When orthorhombic Ag1 Pt5 (Cmmm) (at the lattice parameters of Pt5Cu) is calculated with MACE-MPA-0 (machine-learned potential) (remark: without LO-TO splitting), the highest Γ-point phonon frequency is 205 1/cm.
When WMoIrCu (Pmmm) is calculated with DFT-HSE06 (remark: without LO-TO splitting), the highest Γ-point phonon frequency is 241 1/cm.
When hexagonal Au1 C2 Hf4 S1 (P-6m2) is calculated with DFT-PBEsol (remark: without LO-TO splitting), the highest Γ-point phonon frequency is 588 1/cm.
When MgHfIrZn (F-43m) is calculated with PET-OMAD-S (machine-learned potential) (remark: without LO-TO splitting), the highest Γ-point phonon frequency is 283 1/cm.
When Ni3SnN (Pm-3m) is calculated with vdW-DF3-opt2 (remark: without LO-TO splitting), the highest Γ-point phonon frequency is 496 1/cm.
When rhombohedral Cd1 O6 Pb1 Sb2 (R3) is calculated with SevenNet-l3i5 (machine-learned potential) (remark: without LO-TO splitting), the highest Γ-point phonon frequency is 584 1/cm.
We ran DFT-PBEsol on tetragonal In6 Sc1 Zr1 (P4/mmm) (remark: without LO-TO splitting) and found that its highest Γ-point phonon frequency is 189 1/cm.
In the lab, CdGeAs2 (I-42d) shows a highest zone-centre phonon of 273.7 cm⁻¹ (room-temperature micro-Raman). We ran DFT-r2SCAN on chalcopyrite CdGeAs2 (I-42d) (remark: without LO-TO splitting) and found that its highest Γ-point phonon frequency is 262 1/cm.
We ran DFT-PBEsol on SrVF6 (R-3m) (-1% biaxial strain in the (11-20) plane) (remark: without LO-TO splitting) and found that its highest Γ-point phonon frequency is 625 1/cm.
We ran DFT-HSE06 on tetragonal Al3 Ru2 (I4/mmm) (+2% strain along the [100] axis, no transverse cell relaxation) (remark: without LO-TO splitting) and found that its highest Γ-point phonon frequency is 417 1/cm.
We ran DFT-r2SCAN on rhombohedral As2 K3 Rb1 Zn1 (R3m) (remark: without LO-TO splitting) and found that its highest Γ-point phonon frequency is 327 1/cm.
We ran PBEsol+D3 on cubic Ca1 Ga1 La1 Mg1 (F-43m) (remark: without LO-TO splitting) and found that its highest Γ-point phonon frequency is 221 1/cm.
When LaCuAs (P-6m2) is calculated with SevenNet-0 (machine-learned potential) (remark: without LO-TO splitting), the highest Γ-point phonon frequency is 164 1/cm.
When tetragonal Ag2 O5 Sc2 Se2 Sr3 (I4/mmm) is calculated with MACE-MPA-0 (machine-learned potential) (remark: without LO-TO splitting), the highest Γ-point phonon frequency is 702 1/cm.
We ran PET-OMat-S (machine-learned potential) on tetragonal Au2 In1 Ni1 (P4/mmm) (remark: without LO-TO splitting) and found that its highest Γ-point phonon frequency is 163 1/cm.
We ran Stillinger-Weber (force field) on monoclinic Hg4 S1 Se3 (Cm) (remark: without LO-TO splitting) and found that its highest Γ-point phonon frequency is 331 1/cm.